Task: estimate the r²SCAN+U result for YFeSc2O6 [Pc].
Answer: E_f -3.37 eV per atom

Task: estimate the r²SCAN+rVV10 result for monoclinic BiCuInSe4 [P21/m].
Answer: E_f -0.37 eV per atom

Q: What does r2SCAN give for Sc3Sn4B [P1]?
A: The E_f is -0.52 eV per atom.

Q: What does r²SCAN+D4 give for rhombohedral Bi2Sb2PoSe2 [R-3m]?
A: The E_f is -0.20 eV per atom.

Task: estimate the r²SCAN+U result for monoclinic palladium(II) fluoride [P21/c] (ISPIN = 1).
Answer: E_f -1.37 eV per atom
Measurements on PdF2 (P42/mnm) find a formation enthalpy of -495 kJ/mol, or -1.71 eV per atom (at 298 K, by solution calorimetry).

Q: What does r2SCAN give for orthorhombic LiV4Co2B12 [Immm]?
A: The E_f is -0.60 eV per atom.

Task: estimate the r²SCAN+U result for rhombohedral ScWO3 [R-3].
Answer: E_f -2.73 eV per atom

Task: estimate the r²SCAN+rVV10 result for trigonal MgV2Se4 [P-3m1].
Answer: E_f -1.03 eV per atom

Task: estimate the r²SCAN+U+rVV10 result for trigonal WSeF2 [P3].
Answer: E_f -1.72 eV per atom

Q: What does r²SCAN+U give for cubic Cu2CdO4 [Fd-3m]?
A: The E_f is -0.77 eV per atom.

Task: estimate the r²SCAN+rVV10 result for trigonal NiGa2Sb3 [P3m1].
Answer: E_f -0.16 eV per atom

Task: estimate the r2SCAN result for triclinic AlMo2N5 [P-1].
Answer: E_f -0.59 eV per atom

Q: What does r²SCAN+rVV10 give for monoclinic Ag2Be2SnS5 [P2/m]?
A: The E_f is -0.55 eV per atom.

Q: What does r²SCAN+U give for monoclinic Co3AuO6 [P21/c] (ISPIN = 1)?
A: The E_f is -0.74 eV per atom.

Q: What does r²SCAN+rVV10 give for Bi2SnS5 [Pnma]?
A: The E_f is -0.44 eV per atom.

Q: What does r²SCAN+rVV10 give for orthorhombic VCu2Bi [Pmm2]?
A: The E_f is 0.02 eV per atom.